Calculations on Hf2N2O (C2/m) with SCAN (remark: doubtful: it includes the strain energy of another functional's geometry) yield an energy of formation of -2.49 eV/atom.
Experimentally, unstrained Ni3Si (Pm-3m) has a Young's modulus of 139.3 GPa. With PBEsol, we obtain for L12 Ni$_3$Si (with the lattice vectors of Ni$_3$Ge) a mean Fermi velocity of 1.609 10⁵ m/s, a shear modulus (Hill average) of 98.17 GPa, a Young's modulus (Hill average) of 250.4 GPa, an elastic constant C11 of 284.2 GPa, an elastic constant C12 of 136.4 GPa and an elastic constant C44 of 118.7 GPa.
Calculations on GeO$_7$Sc$_2$Si (Cm, monoclinic) (under biaxial strain of -0.8% in the (001) plane) with HSE06 yield a calculated band gap of 6.60 eV.
With LDA, we obtain for Co$_3$Ir (P$\bar{6}$m2, hexagonal) (under biaxial strain of -1% in the (0001) plane) a net moment of 1.11 μB/atom.
With r2SCAN, we obtain for CuLiO (Cmme, orthorhombic) a calculated band gap of 1.36 eV.
With LDA, we obtain for HgMgSeTe (R3m, rhombohedral) an energy of formation of -0.62 eV/atom.
Measurements on unstrained Fe2O3 (hematite, R-3c) find a density of 5.25 g/cm³. With PBEsol, we obtain for Fe2O3 (R-3c) (+2% biaxial strain in the (0001) plane) a lattice constant a of 4.806 Å, a lattice constant c of 12.90 Å, a density of 6.166 g/cm³, a mean distance to the nearest neighbour of 1.886 Å, a shortest distance from Fe to its first shell of neighbours of 1.886 Å and a longest distance from Fe to its first shell of neighbours of 1.950 Å.
Calculations on GeIrNiSi (Pm, monoclinic) with PBEsol yield a density of 10.69 g/cm³, a mean distance to the nearest neighbour of 2.351 Å, a lattice constant a of 5.417 Å, a lattice constant b of 3.375 Å, a lattice constant c of 5.975 Å and a β of the conventional cell of 90.06 °.
Calculations on As$_2$MnO$_6$ (P$\bar{3}$1m, trigonal) (-2.4% uniaxial deformation along [11$\bar{2}$0]) with PBE yield a volume of 10.8 Å³/atom.
With MACE-MPA-0 (machine-learned potential), we obtain for C$_3$Hf$_2$NZr$_2$ (R3m, rhombohedral) (+3% uniaxial deformation along [0001]) an energy relative to the unstrained cell of 14.97 meV/atom and a uniaxial stress, positive in tension of 12.39 GPa.
Calculations on KNb$_2$O$_6$Sc (P4/mmm, tetragonal) with PBEsol yield a density of states within about 0.2 eV of the Fermi level of 0.501 states/eV per atom.
With rev-vdW-DF2, we obtain for BiClPbZn (P$\bar{6}$m2, hexagonal) (under biaxial strain of -2% in the (0001) plane) a strain normal to the (0001) plane of 0.720 %.
With r2SCAN, we obtain for AlB$_2$In$_3$N$_6$ (Cm, monoclinic) (with the lattice vectors of Ga$_3$AlB$_2$N$_6$) (remark: doubtful) a hole mass (harmonic mean over directions) of 0.695 m_e.
Calculations on ordered Mg$_{0.5}$Cd$_{0.5}$S (P4/mmm, tetragonal) with PBEsol (remark: doubtful: the gap is so narrow that the bands may be crossed or inverted) yield a calculated band gap of 0.08 eV.
With MACE-MPA-0 (machine-learned potential), we obtain for ZrTi3O8 (P2) a volume of 11.2 Å³/atom.
With r2SCAN, we obtain for C$_4$TaTiV$_2$ (P2/c, monoclinic) (under biaxial strain of +0.75% in the (100) plane) a volume of 9.9 Å³/atom.
In the lab, LaSi (Pnma) shows a = 8.38, b = 3.99, c = 6.02 Å (diffraction, on the paper's own axes). In the lab, LaSi (Pnma) at ambient pressure shows a density of 5.43 g/cm³ (X-ray). Calculations on FeB-type LaSi (at 2 GPa) with PBEsol yield a lattice constant a of 8.286 Å, a lattice constant b of 3.925 Å, a lattice constant c of 5.937 Å, a density of 5.745 g/cm³, a mean distance to the nearest neighbour of 2.778 Å and a shortest distance from La to its first shell of neighbours of 3.087 Å.
With rVV10, we obtain for beta-PdZn (P4/mmm, tetragonal) (-1.6% uniaxial deformation along [001]) (remark: without LO-TO splitting) a top optical phonon of 194 cm-1.
Calculations on ordered AlP$_{0.25}$Sb$_{0.75}$ (Pmm2, orthorhombic) (under biaxial strain of +2% in the (001) plane) with revPBE+D3 (remark: doubtful) yield a hole mass (harmonic mean over directions) of 0.216 m_e.
With EAM (force field), we obtain for Co$_3$Fe$_2$Ni$_3$ (Fmmm, orthorhombic) (-1.5% uniaxial deformation along [010]) an energy relative to the unstrained cell of 0.452 meV/atom and a uniaxial stress, positive in tension of -0.889 GPa.
Experiment gives InS (Pnnm) a volume of 23.29 Å³/atom (diffraction). With revPBE+D3, we obtain for InS (I4/mcm, tetragonal) a volume of 26.2 Å³/atom.
With Stillinger-Weber (force field), we obtain for HgS$_4$SeZn$_4$ (R3m, rhombohedral) an elastic constant C44 of 25.40 GPa.
Calculations on Si3Ge2Sn (Imm2) (-1.2% biaxial strain in the (001) plane) with GFN1-xTB (tight binding) yield a volume of 24.0 Å³/atom.
Calculations on NiSbTe$_4$ (P2/m, monoclinic) (under biaxial strain of -0.8% in the (010) plane) with LDA yield a volume of 25.7 Å³/atom.
Calculations on Al$_2$GeO$_7$Si (Cm, monoclinic) with MACE-MPA-0 (machine-learned potential) (remark: without LO-TO splitting) yield a top optical phonon of 1081 cm-1.
Calculations on N$_8$Si$_3$Zr$_3$ (P$\bar{6}$, hexagonal) (under biaxial strain of -0.8% in the (0001) plane) with PET-MAD-S 1.6 (machine-learned potential) yield an energy relative to the unstrained cell of 1.294 meV/atom and a mean in-plane stress, positive in tension of -1.780 GPa.
Calculations on Ca2ZrVO6 (P-1) with PBE+U yield a calculated gap between filled and empty bands at the mesh's k-points, which can be wider than the band gap (0 if under 0.1 eV) of 1.52 eV.
Calculations on C$_3$Mo$_2$SiTi$_2$ (P6$_3$/mmc, hexagonal) (-2.4% (0001) biaxial strain, out-of-plane dimension fixed) with SevenNet-0 (machine-learned potential) yield an energy relative to the unstrained cell of 20.80 meV/atom and a mean in-plane stress, positive in tension of -12.54 GPa.
Calculations on CeCu2Ge2 (I4/mmm) with LDA (remark: doubtful) yield a density of states within about 0.2 eV of the Fermi level of 1.342 states/eV per atom and a spin polarisation near the Fermi level of 72.23 %.
Calculations on WTiC2 (R-3m) with PBEsol yield an energy of formation of -0.55 eV/atom.
With PET-OMat-S (machine-learned potential), we obtain for Al$_4$GaInN$_6$ (P3m1, trigonal) (under biaxial strain of +1.5% in the (0001) plane) an energy relative to the unstrained cell of 6.103 meV/atom and a mean in-plane stress, positive in tension of 5.411 GPa.
With HSE06, we obtain for AlBN$_2$ (P$\bar{6}$m2, hexagonal) (at 4.5 GPa) a calculated smallest direct gap of 3.261 eV.